Computed values

## monoclinic yttrium molybdenum oxide Y2Mo4O15 in P21/c
B3LYP results
ΔHf: -2.7 eV/atom

## chalcopyrite CuAlS2 in I-42d
DFT-r2SCAN results
calculated smallest valence-to-conduction band separation at the same k-point: 2.29 eV
measured: band gap = 3.5 eV (chalcopyrite, 298 K)

## rock salt uranium(II) oxide
DFT-PBE results
lattice parameter along the a axis: 4.865 Å
measured: a = 4.93 Å (rock salt, sample also contained U)

## CdI2-type cobaltous bromide, r2SCAN+U+rVV10 relaxed structure
CAM-B3LYP results
calculated bandgap: 6.5 eV
measured: CoBr2 (P-3m1): band gap = 3.0 eV (film, 1 layer, scanning tunnelling spectroscopy)